Calculated properties

Compound & Space group & Case & Functional & Remark & Result & experiment \\
\hline
HfZrTiSSe5 & P1 & - & rVV10 & - & heat of formation -1.28 eV per atom & - \\
Sc$_4$CS$_3$ & I4/mmm & - & DFT (PBEsol) & without LO-TO splitting & ω$_{max}$(Γ) 519 cm^-1 & - \\
HfRuCuSi$_2$ & I$\bar{4}$m2 & +2.25% biaxial strain in the (001) plane & DFT (PBEsol) & - & average volume per atom 14.7 Å³ per atom & - \\
WAl & P4/nmm & - & DFT (PBEsol) & - & average volume per atom 15.2 Å³ per atom & - \\
Ni$_4$PtAl$_5$ & P4/mmm & - & HSE06 hybrid DFT & - & heat of formation -0.80 eV per atom & - \\
beta-NaFeO2-type magnesium silicon nitride & - & +1.5% biaxial strain in the (100) plane & r2SCAN meta-GGA & - & static dielectric constant ε$_0$ 8.6 & unstrained MgSiN2 (Pna21): static permittivity = 10 (powder) \\
Ge$_3$Si & Pmma & -3% biaxial strain in the (010) plane & rSCAN & - & strain energy 24.08 meV per atom; avg. in-plane stress (+ = tension) -5.980 GPa & - \\
Sc$_3$CuGa$_5$ & P$\bar{6}$2m & - & DFT (PBEsol) & - & calculated E$_g$ 0.00 eV & - \\
CdIn$_2$GeO$_6$ & R3 & - & rMS-RPBEl & - & average volume per atom 12.4 Å³ per atom & - \\
TaMoPtNi & Pmmm & - & PET-OMat-S (machine-learned potential) & - & Voigt–Reuss–Hill shear modulus 94.62 GPa; polycrystalline Young's modulus (Hill) 249.6 GPa; Poisson's ratio (Voigt–Reuss–Hill average) 0.319; polycrystalline longitudinal sound velocity 4.902 km s⁻¹; polycrystalline shear wave velocity 2.528 km s⁻¹; θ$_D$ from elastic constants 342.6 K & - \\
Pb$_4$Se$_2$STe & Cmmm & - & DFT (PBEsol) & - & average volume per atom 28.9 Å³ per atom & - \\
B2NP & P-4m2 & +3% biaxial strain in the (110) plane & PET-OMat-S (machine-learned potential) & - & wavenumber of the lowest-lying optical phonon at the Brillouin zone centre (negative if imaginary) 246.0 cm^-1 & - \\
CaMgO2 & P3121 & - & DFT (PBEsol) & without LO-TO splitting & ω$_{max}$(Γ) 622 cm^-1 & - \\
Ba$_2$MgS$_2$Br$_2$ & I4/mmm & +1% biaxial strain in the (100) plane & HSE06+BSE & - & lowest direct exciton binding energy 0.506 eV; refractive index at 589 nm including excitonic effects 2.175 & - \\
HgZn2Te3 & C2221 & - & DFT (PBEsol) & - & wavenumber of the lowest-lying optical phonon at the Brillouin zone centre (negative if imaginary) 25.61 cm^-1; lattice thermal conductivity at room temperature, averaged over x, y and z 2.476 W/m·K; mean phonon thermal conductivity κ$_{ph}$ at room temperature, excluding phonon-isotope scattering 2.497 W/m·K & - \\
digallium pentatelluride & I4/m & +2.25% uniaxial strain along [100] & DFT (PBEsol) & - & calculated E$_g$ 0.77 eV & Ga2Te5 (I4/m): smallest direct gap = 1.36 eV (film, optical absorption corrected for scattering) \\
Ca$_2$BeN$_2$ & I4/mmm & on the lattice of Sr2BeN2 & HSE06 hybrid DFT & - & calculated minimum direct energy gap 1.748 eV & - \\
Mg$_2$Zn$_3$Al & R$\bar{3}$m & -1.6% biaxial strain in the (0001) plane & DFT (PBEsol) & - & mean density of states in a window of roughly ±0.2 eV centred on E$_F$ 0.330 states/eV per atom; avg. in-plane stress (+ = tension) -1.557 GPa & - \\
Mg3Zn3S2Te4 & Cm & - & PET-MAD-S 1.6 (machine-learned potential) & - & heat of formation -0.95 eV per atom & - \\
IBr & P21/c & on the lattice of ICl & HSE06+D3(BJ) & - & calculated minimum direct energy gap 2.664 eV & - \\
Sr2LiSi & Amm2 & - & MACE-MPA-0 (machine-learned potential) & doubtful: it relaxed to a cell whose proportions differ from the given one's by over 8% & wavenumber of the lowest-lying optical phonon at the Brillouin zone centre (negative if imaginary) 80.49 cm^-1 & - \\
Sc$_4$O & Pm$\bar{3}$m & - & DFT (PBEsol) & - & wavenumber of the lowest-lying optical phonon at the Brillouin zone centre (negative if imaginary) 213.2 cm^-1 & - \\
strontium hafnate & Cmcm & -1.5% biaxial strain in the (010) plane & DFT (PBEsol) & without LO-TO splitting & ω$_{max}$(Γ) 825 cm^-1 & - \\
Mg$_4$TaNbN$_6$ & C2 & - & DFT (PBEsol) & - & static dielectric constant ε$_0$ 74.8 & - \\
thortveitite (scandium disilicate) & - & - & r2SCAN meta-GGA & - & average nearest-neighbor distance around Si (CN = 4) 1.626 Å & - \\
SnPbTi$_2$O$_6$ & I4mm & - & vdW-DF2 & - & calculated E$_g$ 1.57 eV & - \\
Mn$_2$GeTe$_4$ & I$\bar{4}$2m & - & r2SCAN meta-GGA & doubtful: it relaxed to a cell whose proportions differ from the given one's by over 8% & wavenumber of the lowest-lying optical phonon at the Brillouin zone centre (negative if imaginary) 45.23 cm^-1 & - \\
Sr$_3$Se$_2$Te & P$\bar{3}$m1 & - & DFT (PBEsol) & - & electron effective mass m* 0.36 m_0 & - \\
Zr$_6$PtBi$_2$ & P$\bar{6}$2m & - & HSE06 hybrid DFT & - & θ$_D$ from elastic constants 306.7 K & - \\
Cd$_4$HgSe$_2$Te$_3$ & Imm2 & - & r2SCAN meta-GGA & - & directional harmonic mean hole mass ⟨1/m$_h$*⟩⁻¹ 0.160 m_0 & - \\
Sc$_3$CoIn$_2$ & P4/mmm & -2.4% biaxial strain in the (110) plane & DFT-LDA & - & maximum local spin moment 0.000 μB & - \\
TiCr2 & Fd-3m & -3% biaxial strain in the (001) plane & HSEsol & - & calculated E$_g$ 0.00 eV & - \\